Calculated properties

[r²SCAN] Sr3As4 (strontium arsenide) in Fdd2, no. 43, (010) slab, slab thickness = 8.9 Å: EA = 2.48 eV
[GGA-PBE] C49-TiSi2, (001) slab, slab thickness = 8.9 Å: work function Φ = 4.29 eV [experimental value: TiSi2 (Fddd): work function = 3.95 eV]
[GGA-PBEsol] Lu-Y-Os-Ag compound LuYOsAg in F-43m, no. 216 (remark: doubtful): ΔEf = -0.26 eV per atom
[SevenNet-0+D3(BJ) (machine-learned potential)] YScNb2O8 (yttrium scandium niobium oxide) in P2, no. 3: volume = 12.3 Å^3/atom
[GGA-PBEsol] beta-TaNO in P2_1/c, no. 14: lattice constant a = 4.958 Å, unit cell dimension b = 5.028 Å, unit-cell parameter c = 5.178 Å, ρ = 11.02 g/cm3, average nearest-neighbor distance ⟨dNN⟩ = 2.023 Å, conventional-cell β = 99.82 ° [experimental value: a = 4.968, b = 5.037, c = 5.185 Å (powder, on the paper's own axes)]
[GGA-PBEsol] CrMo3FeCoB4 in Pm, no. 6: average DOS within approximately ±0.4 eV of the Fermi level = 0.738 states/eV per atom, spin polarization near the Fermi level = -7.56 %, largest atomic spin magnetic moment = 1.725 μB
[GGA-PBEsol] YTaW4 in F-43m: average DOS within approximately ±0.4 eV of the Fermi level = 0.479 states/eV per atom
[GGA-PBEsol] Bi2Sb2STe5 in P1, no. 1, neutral Sb-on-Te antisite (SbTe) (site 1 of 5), relative to the pure elements, supercell of 30 atoms (remark: doubtful): energy of formation = 0.56 eV
[GGA-PBEsol] Rh-Sn compound Rh2Sn in Pnma, no. 62: lattice constant a = 5.516 Å, unit cell dimension b = 4.198 Å, unit-cell parameter c = 8.025 Å, ρ = 11.60 g/cm3, average nearest-neighbor distance ⟨dNN⟩ = 2.647 Å, minimum distance between any two atoms = 2.636 Å [experimental value: a = 5.52, b = 4.221, c = 8.209 Å (diffraction, on the paper's own axes)]
[GGA-PBE] InCu3O2 (indium copper oxide) in R-3m, no. 166: lowest zone-centre optic mode frequency (negative when imaginary) = 53.73 cm^-1
[PBE+D3] BiSbSe2Te in R3m, no. 160: mh* (harmonic average over directions) = 0.125 m_e
[GGA-PBEsol] HfMoSi (hafnium molybdenum silicide) in Pnma, no. 62, (001) slab, slab thickness = 16.3 Å: work function Φ = 4.33 eV
[r2SCAN+D3(BJ)] TiS3 (titanium sulfide) in P2_1/m, no. 11, two-dimensional (2D) nanosheet, number of layers: 3: cleavage energy Ecl = 0.42 J/m2
[PBE+D3(BJ)] Bi2InSbTe6 in Cm, no. 8, neutral Te vacancy (VTe) (site 1 of 6), supercell size: 30 atoms: average outward breathing displacement of the defect's nearest neighbours = 0.292 Å, maximum change in position of a host atom = 0.298 Å
[GGA-PBE] GeSi5N8 in Pm, no. 6: volume = 10.9 Å^3/atom
[r²SCAN] WC-type NbN in P-6m2, neutral O interstitial, 36-atom cell: maximum change in position of a host atom = 0.147 Å
[GGA-PBE] CaF2-type CoSi2, (111) slab, slab thickness = 12.3 Å: work function Φ = 5.04 eV [experimental value: CoSi2 (Fm-3m): work function = 4.55 eV (polycrystal)]
[GGA-PBEsol] Ca4SbAsSe in P3m1: electron band mass = 0.79 m_e
[GGA-PBEsol] NiSi, (001) film, about 11 Å thick, with Co for the outermost Ni: average nearest-neighbor distance ⟨dNN⟩ = 2.245 Å, thickness excluding van der Waals radii = 9.372 Å, shortest interatomic distance between a substituted site and the remainder of the film = 2.209 Å
[GGA-PBE] OsPtO4 (osmium platinum oxide) in Cmmm, no. 65, (010) slab, slab thickness = 12.9 Å: work function Φ = 6.25 eV
[r²SCAN] InI in Cmcm, (001) surface, 4.7 Å film: EA = 3.24 eV
[GGA-PBEsol] Zr2CSe in R-3m, no. 166, neutral C vacancy (VC), supercell size: 28 atoms: average outward breathing displacement of the defect's nearest neighbours = 0.061 Å, maximum change in position of a host atom = 0.061 Å
[rVV10] CdGeSe3 in R3m, no. 160, two-dimensional (2D) nanosheet, number of layers: 2 (remark: doubtful): work function Φ = 6.37 eV
[r2SCAN+D3(BJ)-ATM] TaSnS4 (tantalum tin sulfide) in P2/m, no. 10: volume = 22.2 Å^3/atom